Q: What does PBEsol give for SrLaLiSTe2 (Cmcm)?
A: The volume is 28.2 Å³/atom.

Q: What does rev-vdW-DF2 give for Nb3TeI7 (P3m1) (+0.8% uniaxial strain along [11-20])?
A: The volume is 31.9 Å³/atom.

Q: What does HSE06+D3 give for C4H4N6S5 (P21/c)?
A: The theoretical minimum vertical band gap is 1.914 eV.

Q: What does GAM give for Co5Cu (P-6m2)?
A: The density of states within about 0.2 eV of the Fermi energy is 0.891 states/eV per atom, the spin polarization near E_F is -70.48 % and the largest atomic spin magnetic moment is 1.748 μ_B.

Q: What does r2SCAN give for D0a Cu3Ti?
A: The volume is 12.7 Å³/atom.

Q: What does r2SCAN give for GaCuBe2Te4 (I-42m)?
A: The harmonic average of the effective mass of holes over crystal directions is 0.271 m0, the G_H is 34.07 GPa, the Young's modulus (Voigt–Reuss–Hill average) is 85.25 GPa, the elastic constant C11 is 89.25 GPa and the elastic constant C12 is 41.67 GPa.

Q: What does MACE-MPA-0 (machine-learned potential) give for PtMnSrAs2 (F222)?
A: The bulk modulus B_0 is 56 GPa.

Q: What does HSE06+BSE give for MnMgTeO6 (P312) (under 8 GPa pressure) (remark: not the ground state)?
A: The binding energy of the lowest zero-momentum exciton is 1.544 eV, the excitation energy of the lowest-lying bright excitonic state is 3.402 eV and the refractive index at 589 nm including excitonic effects is 2.208.

Task: estimate the HSE06 result for PtRu (P4/mmm).
Answer: volume 14.2 Å³/atom

Task: estimate the r2SCAN result for NiCr3 (Cmmm).
Answer: density of states within about 0.2 eV of the Fermi energy 0.882 states/eV per atom and Fermi-surface average of v_F 3.292 10⁵ m/s

Q: What does HSE06+D3 give for HP1-SiS2 (P21/c) (+1.2% shear strain between [010] and [100])?
A: The theoretical band-gap energy is 4.32 eV.

Task: estimate the TASK result for ilmenite-type SnCaO3.
Answer: theoretical band-gap energy 4.95 eV
In the lab, it shows a band gap of 4.4 eV (powder, optical absorption).

Q: What does r2SCAN give for Cr2B (Fddd) ((001) in-plane biaxial strain of +3.6%)?
A: The density of states within about 0.4 eV of the Fermi energy is 0.797 states/eV per atom, the strain-induced change in total energy is 46.38 meV/atom and the average in-plane stress (tensile positive) is 20.82 GPa.

Task: estimate the optB86b-vdW+SOC result for TiCoCl6 (R-3).
Answer: net magnetic moment μ 0.37 μB/atom

Task: estimate the r2SCAN result for V4ZnC2As (P-6m2) (+1.5% uniaxial strain along [11-20]).
Answer: volume 11.9 Å³/atom

Q: What does LDA give for Al4IrRh3 (P4/mmm) ((110) in-plane biaxial strain of +2%)?
A: The density of states within about 0.2 eV of the Fermi energy is 0.349 states/eV per atom.

Q: What does HSE06+BSE give for NaH2I (P21/m)?
A: The binding energy of the lowest zero-momentum exciton is 1.135 eV, the excitation energy of the lowest-lying bright excitonic state is 4.262 eV and the refractive index at 589 nm including excitonic effects is 1.880.

Task: estimate the MACE-MPA-0 (machine-learned potential) result for HgZn5Se3Te3 (P3m1) (under 0.5 GPa pressure).
Answer: volume 27.6 Å³/atom

Task: estimate the MN12-SX result for Cd2SiO4 (Pbam).
Answer: theoretical minimum vertical band gap 2.796 eV

Task: estimate the HSE06 result for Zn3PbSSe3 (P3m1).
Answer: density 5.487 g/cc, avg. NN distance r_NN 2.492 Å, unit-cell edge length a 4.019 Å, length of lattice vector c 14.55 Å and ⟨d⟩ from the Zn site to its 4 NNs 2.457 Å

Q: What does HSEsol give for PtNi3Mn (I4mm) (remark: not the ground state)?
A: The theoretical band-gap energy is 0.00 eV.

Task: estimate the HSE06 result for CsRbV2N4 (F-43m).
Answer: unit-cell edge length a 8.244 Å, density 4.462 g/cc, avg. NN distance r_NN 2.192 Å, distance from cesium to the closest atom in its first coordination shell 3.418 Å and longest Cs bond length in the first coordination shell 3.570 Å

Q: What does DD-r2SCANH give for Al5GaInP7 (R3m)?
A: The theoretical band-gap energy is 2.04 eV.

Q: What does HSEsol give for Bi2RuAlO6 (R-3) (+0.5% biaxial strain in the (0001) plane)?
A: The theoretical band-gap energy is 0.00 eV.